GGA-PBEsol gives Sn₈AuAgIr₂ (I4/mmm) an enthalpy of formation of -0.18 eV per atom. Experimentally, BiPO4 (P21/c) at ambient pressure has a band gap of 3.92 eV (powder, diffuse reflectance). HSE gives BiPO₄ (Cmcm) (at 2 GPa) a calculated band-gap energy of 5.15 eV. r²SCAN gives HfSnO₃ (R3m) an enthalpy of formation of -2.70 eV per atom. GGA-PBEsol gives RuWV₄ (Cmmm) a lowest optical phonon frequency at Γ (imaginary shown as negative) of 180.9 1/cm. GGA-PBEsol gives Li5PS (P4/mmm) a Debye temperature from elastic constants of 656.0 K. MS-B86bl predicts that IrLu₂MgO₆ (R-3) (remark: doubtful: it includes the strain energy of another functional's geometry) has an enthalpy of formation of -2.27 eV per atom. PBEsol+D3 predicts that Ca₂LiSbO (P4/mmm) has a V/N of 19.0 Å³ per atom. HISS gives SrCaAu2Ga2 (P-3m1) (-0.75% uniaxial strain along [1-100]) a calculated band-gap energy of 0.00 eV. GGA-PBEsol gives Cd₅OTe₄ (I-4m2) a Debye temperature from elastic constants of 148.9 K. PET-OMat-S (machine-learned potential) predicts that Bi₂RbCsS₄ (C2) has a GH of 7.23 GPa, a VRH-averaged elastic modulus E of 18.28 GPa, a Voigt-Reuss-Hill Poisson ratio ν_VRH of 0.264, a longitudinal wave velocity of the polycrystalline aggregate of 2.313 km s⁻¹, a polycrystalline transverse sound velocity of 1.310 km s⁻¹ and a Debye temperature from elastic constants of 129.4 K. r2SCAN-L gives InZn₂Zr₃ (P4/mmm) a V/N of 19.6 Å³ per atom. GGA-PBEsol gives ordered Ba₀.₅Sr₀.₅Au₂ (Immm) an enthalpy of formation of -0.67 eV per atom.